LDA run on Mg4YCu2 in R-3m, (10-11) surface, 4.1-Å-thick slab finished: calculated band gap = 0.00 eV
r2SCAN run on Cr3Si-type Ta3Si finished: enthalpy of formation = -0.30 eV/atom [expt.: Ta3Si (P42/n): formation enthalpy = -0.399 eV/atom (298 K)]
N12-SX run on SrS2O6 in R3, sheet, 1 layer finished: calculated smallest valence-to-conduction band gap at the same k-point = 7.793 eV
HSE06 run on NbAu4 in I4/mmm, (101) surface, 8.6 Å film (remark: doubtful: it includes the strain energy of another functional's geometry) finished: surface energy γ = 1.42 J m⁻²
MACE-MPA-0 (machine-learned potential) run on Cr3C2 in R-3c finished: bulk modulus = 294 GPa [expt.: Cr3C2 (Pnma): bulk modulus = 292 GPa (powder, synchrotron XRD in a diamond anvil cell to 44.5 GPa)]
HSE06 run on Hf2TiSi2 in P4/mbm, (100) surface, 10.1-Å-thick slab finished: work function = 3.70 eV
PBEsol+SOC run on Ir4Co in R-3m, (0001) surface, 10.8-Å-thick slab finished: surface energy γ = 2.62 J m⁻²
r2SCAN run on Sr2RuPt3Ge4 in P-4m2, Ni incorporated on the Pt sublattice (4-fold site), substitution level 1/9 finished: DOS near EF (about ±0.4 eV) = 0.423 states/eV per atom
HSEsol+SOC run on YTaGe in P4/nmm, (100) surface, 10.0-Å-thick slab finished: calculated band gap = 0.00 eV
r2SCAN run on Ta3Nb3In2 in I4mm finished: DOS near EF (about ±0.4 eV) = 0.587 states/eV per atom, arithmetic mean of the Voigt and Reuss shear moduli = 70.69 GPa, Young's modulus (Voigt–Reuss–Hill average) = 184.7 GPa, mixing energy relative to Ta3In and Nb3In in the P4/mmm structure = -8.627 meV/atom, VRH Poisson's ratio = 0.306, isotropic aggregate VP = 4.668 km/s
r2SCAN run on Ga3AlAs2Sb2 in Pm finished: length of lattice vector a = 7.231 angstrom, b-axis lattice constant = 4.177 angstrom, unit-cell parameter c = 7.243 angstrom
PBEsol+SOC run on SrLaCoH6 in F-43m, (110) surface, 7.7-Å-thick slab finished: surface energy γ = 0.86 J m⁻²
HSE12 run on Cd2ZnS3 in P63mc, (10-10) surface, 6.9 Å film finished: ionisation energy = 6.69 eV
r2SCAN run on CsClF2 in C2/m finished: length of lattice vector a = 8.544 angstrom, b-axis lattice constant = 4.925 angstrom, unit-cell parameter c = 5.557 angstrom, volumetric mass density = 3.006 g/cm3, mean distance to the closest neighbouring atom = 2.151 angstrom, conventional unit cell angle β = 102.8 °
PBEsol+DMFT run on Ti2Co3Al in P4/mmm, neutral Co vacancy (next to 4 Al and 4 Ti), supercell size: 24 atoms finished: largest screened d-shell local moment in the paramagnetic phase = 0.525 μB, maximum short-time (τ = 0) d-shell moment = 1.612 μB
r2SCAN run on Sc5Se4S in I4/m finished: length of lattice vector a = 8.584 angstrom, unit-cell parameter c = 5.404 angstrom